CsCl-type CdY
functional: SevenNet-l3i5 (machine-learned potential)
mean atomic volume: 27 Å^3/atom
experiment: volume 25.72 Å³/atom (diffraction)

Pd5Sn (C2/m)
functional: PET-OMat-S (machine-learned potential)
remark: without LO-TO splitting
highest Γ-point phonon frequency: 201 cm^-1

FeZn3Te4 (P-42m)
functional: PBEsol
K_0: 50 GPa

berndtite (tin(IV) sulfide) (P-3m1), -1% uniaxial strain along [1-100]
functional: optPBE-vdW
theoretical energy gap: 1.3 eV
experiment: unstrained SnS2 (P-3m1): band gap 2.28 eV (single crystal, 300 K, indirect, XPS and IPES)

NiPt2Co (P2/m), +2.4% biaxial strain in the (001) plane
functional: PBEsol
theoretical energy gap: 0.0 eV

BaNbSbO6 (Cm)
functional: r2SCAN
remark: without LO-TO splitting
highest Γ-point phonon frequency: 839 cm^-1

nickel monogermanide (P4/nmm), -4.5% biaxial strain in the (110) plane, other dimensions held
functional: HSE06
min. optical phonon freq. at Γ (imag. as negative): 126.6 cm^-1

β-NbNO, +1.5% biaxial strain in the (010) plane
functional: DSH
theoretical min. direct gap: 3.170 eV
experiment: NbNO (P21/c): optical gap 2.1 eV (at an unstated temperature, on a film)

LuPd (Cmcm), on the lattice of YPd
functional: HSE06
min. optical phonon freq. at Γ (imag. as negative): 80.40 cm^-1

Y2LuN3 (Imm2)
functional: AM05
m_e*: 0.33 mₑ

Cu2STe (P-4m2)
functional: PBEsol
Debye temperature Θ_D from the average sound velocity: 200.4 K

GaTaF6 (Fm-3m)
functional: PBEsol
stiffness matrix element C44: 0.68 GPa
VRH Poisson's ratio: 0.407

GaZnRbBr6 (P312)
functional: r2SCAN
remark: doubtful
direction-averaged hole mass m_h (harmonic mean): 1.424 mₑ

Au2BaP4 (Fddd), +2% biaxial strain in the (010) plane
functional: r2SCAN
theoretical energy gap: 0.5 eV

GaInZn2Ag4 (Cmmm)
functional: LDA
remark: doubtful: it includes the strain energy of another functional's geometry
formation energy referenced to the I4/mmm phases of Ag2ZnIn and Ag2ZnGa: 6.355 meV per atom

IrPdCuGa (F-43m), at 5 GPa
functional: PET-OMat-S (machine-learned potential)
remark: without LO-TO splitting
highest Γ-point phonon frequency: 218 cm^-1